First-principles data

Al2B3N5 in R3m, at 10 GPa by evGW0@PBEsol => computed smallest direct gap 5.321 eV
NbSrNO2 in Ima2 by HSE06 => formation energy -2.4 eV per atom
Ba2In2O5 in Ima2, +2% biaxial strain in the (001) plane by PBEsol => volume 17 Å³ per atom [measured: unstrained Ba2In2O5 (Ima2): volume 16.97 Å³/atom (diffraction)]
RbSr2TlI6 in R3 by PET-OMAD-S+D3(BJ) (machine-learned potential) => volume 44 Å³ per atom
MgP in I4/mmm by HSE06 => computed smallest direct gap 1.063 eV
ZnNi in R-3m by r2SCAN => density 8.325 g/cm³, mean distance to the nearest neighbour 2.443 Å, lattice constant a 4.816 Å, lattice constant c 11.09 Å, mean distance from the Zn site to its first shell of neighbours 2.722 Å
Ga3In2BAs6 in Pmm2 by PBEsol => lowest optical phonon at the zone centre (negative if imaginary) 37.02 cm⁻¹, mean lattice thermal conductivity at 300 K 8.618 W/(m K), mean lattice thermal conductivity at 300 K with a single isotope of each element 8.689 W/(m K)
MoRuSi in I4mm by r²SCAN+D3(BJ)-ATM => formation energy -0.4 eV per atom
CuMoBa2N in P4/mmm by r2SCAN (remark: doubtful: the result may have an error that comes from the set-up or the analysis) => largest spin moment on one atom 1.091 μB
FeRh2Hf in P4/mmm by MACE-MPA-0 (machine-learned potential) (remark: not the ground state; without LO-TO splitting) => highest zone-center phonon frequency 198 cm⁻¹
Nb2ScSi in P4/mmm by HISS (remark: without LO-TO splitting) => highest zone-center phonon frequency 349 cm⁻¹
AgTaHf in P4/nmm by HSE06 (remark: doubtful: it includes the strain energy of another functional's geometry) => formation energy 0.0 eV per atom